r2SCAN+D3(BJ) predicts that TaSe2 (tantalum diselenide) (R-3m) (+2.4% uniaxial strain along [1-100]) has a volume of 23 A^3/atom. In experiments on unstrained TaSe2 (P63/mmc), the volume is 21.58 Å³/atom (diffraction).
PBEsol gives PtPdFeMg (Pmma) (Pmma order with 100% unlike pairs) a volume of 14 A^3/atom.
r²SCAN predicts that Hf4InC2Sb (P-6m2) (at 2.5 GPa) has a volume of 17 A^3/atom.
rVV10 gives W2Hf3Se9Te (P3m1) a volume of 24 A^3/atom.
EAM (force field) predicts that Al6WTi (C2/m) (+0.5% uniaxial strain along [100]) (remark: doubtful: it relaxed to a cell whose proportions differ from the given one's by over 8%) has a volume of 17 A^3/atom.
rev-vdW-DF2 gives PtSnHfS6 (P3m1) a volume of 21 A^3/atom.
r2SCAN+rVV10 predicts that GePtS3Se (Pm) has a volume of 20 A^3/atom.
r2SCAN+D3(BJ) predicts that H8TiAs2F6 (P-3m1) has a volume of 11 A^3/atom.
r²SCAN gives FeMn2Ba3O9 (P3m1) (+1.5% biaxial strain in the (0001) plane) a volume of 13 A^3/atom.
r²SCAN predicts that MoAg2LiO3F3 (R3) has a volume of 13 A^3/atom.
HSEsol predicts that Nb2Ru7Co (P3m1) (remark: doubtful) has a volume of 14 A^3/atom.
PBEsol predicts that AlScMgTe4 (I-4) (+0.5% uniaxial strain along [110]) has a volume of 33 A^3/atom.
PBEsol predicts that CsSe3Cl (R3m) has a volume of 42 A^3/atom.
r2SCAN+D3(BJ) predicts that NbW3SSe7 (P3m1) (at 1.5 GPa) has a volume of 20 A^3/atom.
HSE06 gives AgGaSe2 (silver gallium selenide) (P42/m) a volume of 35 A^3/atom. Measurements on AgGaSe2 (I-42d) find a volume of 24.42 Å³/atom (diffraction).
SevenNet-0 (machine-learned potential) predicts that Pd3Pt3Y2 (Pmmm) has a volume of 18 A^3/atom.
HSE06 predicts that BiAuCs2 (Cmcm) has a volume of 45 A^3/atom.
PBE0 gives Ge4SSe2Te (R3m) a volume of 24 A^3/atom.
r²SCAN predicts that PtZr3S6Se2 (R-3m) (+0.8% uniaxial strain along [0001]) has a volume of 24 A^3/atom.
PBEsol gives ZrNb5C4 (P3m1) a volume of 13 A^3/atom.
SOGGA11 gives IrMoNb2 (Fm-3m) a volume of 16 A^3/atom.
MACE-MPA-0 (machine-learned potential) predicts that Al3Sc9N2 (P-3m1) (-1.5% biaxial strain in the (0001) plane) has a volume of 18 A^3/atom.
r²SCAN gives Sn2MoZrS8 (C2/m) (-1.2% uniaxial strain along [100]) a volume of 23 A^3/atom.
PET-OMat-S (machine-learned potential) gives PdSe2 (palladium diselenide) (C2/m) a volume of 21 A^3/atom. Experiment gives PdSe2 (Pbca) a volume of 21.20 Å³/atom (diffraction).
HSE06 predicts that Pt2RhFe3 (P3m1) has a volume of 14 A^3/atom.
MACE-MPA-0 (machine-learned potential) gives Cu3AsS3Se (Cm) (-1.5% biaxial strain in the (010) plane) a volume of 19 A^3/atom.
PET-OMat-S (machine-learned potential) gives Ni3Mo (P63/mmc) a volume of 12 A^3/atom. Measurements on Ni3Mo (Pmmn) find a volume of 11.90 Å³/atom (diffraction).
PBEsol predicts that Ag3Cr (Pm-3m) has a volume of 16 A^3/atom.
BEEF-vdW predicts that Mo2VSe6 (P-31m) has a volume of 22 A^3/atom.
HSE06 gives Sr3MgO4 (Pm-3m) a volume of 16 A^3/atom.
r2SCAN+D3(BJ) gives C22H19NOSe (P1) (at 1 GPa) a volume of 9 A^3/atom. As measured, C22H19NOSe (P1) at ambient pressure has a volume of 10.32 Å³/atom (100 K, diffraction).
MACE-MPA-0 (machine-learned potential) predicts that Ga2Co4VMg (P4/mmm) has a volume of 12 A^3/atom.